Calculated properties

Experimentally, Sb2Te3 (R-3m) has a volume of 31.97 Å³/atom (302 K, diffraction). At the PBE+D3(BJ) level, orthorhombic Sb2Te3 in Pnma shows a mean atomic volume of 31.6 A^3/atom.
At the r2SCAN meta-GGA level, cubic ordered Si0.5Sn0.125Ge0.375 in Pm-3m shows a mean atomic volume of 18.9 A^3/atom.
According to r2SCAN meta-GGA, GeSiS3O in P1 has a mean atomic volume of 21.4 A^3/atom.
When SiC (F-43m) is measured, the volume is 10.35 Å³/atom (diffraction). According to DFT (PBE), 3C-SiC in F-43m has a mean atomic volume of 10.5 A^3/atom.
According to DFT (PBEsol), trigonal AuCuSb2 in P-3m1 has a mean atomic volume of 20.9 A^3/atom.
According to DFT-LDA, monoclinic V4MoWO16 in C2 has a mean atomic volume of 12.3 A^3/atom.
Measurements on CrB (Cmcm) find a volume of 8.50 Å³/atom (diffraction). At the PET-OMat-S (machine-learned potential) level, orthorhombic CrB in Cmcm shows a mean atomic volume of 8.3 A^3/atom.
Experiment gives CsF (Fm-3m) a volume of 27.11 Å³/atom (diffraction). At the r2SCAN meta-GGA level, rock-salt CsF in Fm-3m shows a mean atomic volume of 27.2 A^3/atom.
At the DFT (PBE) level, hexagonal WPb2 in P6222 shows a mean atomic volume of 22.6 A^3/atom.
As measured, Gd2O3 (Ia-3) has a volume of 15.70 Å³/atom (diffraction). At the DFT (PBEsol) level, A-Gd2O3 shows a mean atomic volume of 13.9 A^3/atom.
At the MACE-MPA-0 (machine-learned potential) level, InGa2Al3N6 in P1 shows a mean atomic volume of 11.8 A^3/atom.
When Pd3B (Pnma) is measured, the volume is 12.49 Å³/atom (diffraction). At the PET-MAD-S 1.6 (machine-learned potential) level, orthorhombic Pd3B in Pnma shows a mean atomic volume of 12.8 A^3/atom.